| Formula | Space group | System | experiment | Theory | Remark | Result |
|---|---|---|---|---|---|---|
| NiCoO2 | R-3m | (11-20) surface, 4.2 Å film | - | r²SCAN | - | density of states within about 0.2 eV of the Fermi energy 0.714 states/eV per atom |
| ferroelectric lithium niobate | R3c | (11-20) surface, thickness t = 10.1 Å | - | GGA-PBE | - | ionization energy 6.95 eV |
| trigonal ordered GaTe0.5Se0.5 | P3m1 | freestanding sheet, 4-layer-thick film | - | revPBE+D3(BJ) | - | reciprocal of the direction-averaged inverse hole effective mass 1.532 m_e |
| Cu3Au-type ScIr3 | - | (111) surface, thickness t = 6.7 Å | - | GGA-PBEsol | - | average nearest-neighbour interatomic distance 2.690 Å; geometric slab thickness excluding atomic radii 4.651 Å; shortest interatomic distance 2.674 Å |
| ScTaC2 | R-3m | - | - | PW91 | - | density of states within about 0.4 eV of the Fermi energy 0.161 states/eV per atom |
| monoclinic Sn2Ge2TeS5 | P21 | - | - | rVV10 | - | average volume per atom 27.4 A^3/atom |
| rhombohedral lithium tantalate | R-3c | - | LiTaO3 (R3c): volume = 10.57 Å³/atom (293 K, diffraction) | r²SCAN | - | average volume per atom 10.6 A^3/atom |
| HfSnS2Se2 | P2/m | - | - | PBE+D3(BJ) | - | lattice constant a 5.915 Å; b 3.693 Å; c 6.550 Å; calculated density 6.036 g/cm^3; average nearest-neighbour interatomic distance 2.612 Å; β angle of the conventional unit cell 93.20 deg |
| CuAu-type NaBi | - | neutral Bi self-interstitial, 32-atom supercell, Bi-rich conditions | - | r²SCAN | doubtful: it includes the strain energy of another functional's geometry | defect formation energy 1.74 eV |
| rhombohedral As3P | R-3m | - | - | LDA | - | average volume per atom 19.4 A^3/atom |
| Hf3TiO8 | Immm | - | - | MACE-MPA-0 (machine-learned potential) | - | formation enthalpy -3.56 eV/atom |
| HfTa2C3 | P-3m1 | neutral Hf vacancy, 24-atom cell | - | r²SCAN | - | mean outward relaxation of the nearest neighbours around the defect 0.066 Å; max. displacement of host atoms 0.097 Å |
| GaAlN2 | P3m1 | (11-20) surface, 4.8 Å film | - | GGA-PBE | - | surface formation energy 2.00 J/m^2 |
| cubic CsKSe | F-43m | - | - | GGA-PBEsol | - | Voigt–Reuss–Hill shear modulus 5.18 GPa; aggregate Young's modulus Y (VRH) 13.98 GPa; elastic constant C11 25.99 GPa; elastic constant C12 10.08 GPa; elastic constant C44 3.86 GPa |
| orthorhombic iron monoboride | Pnma | (001) surface, thickness t = 7.9 Å | - | GGA-PBEsol | - | net magnetization 0.83 Bohr magnetons per atom |
| rhombohedral MgZnSi2O6 | R3 | vanadium-for-Si substitution (site 1 of 2), x_V = 25% | - | GGA-PBEsol | - | M_tot per cell 1 μB; largest on-site spin moment 0.771 μB |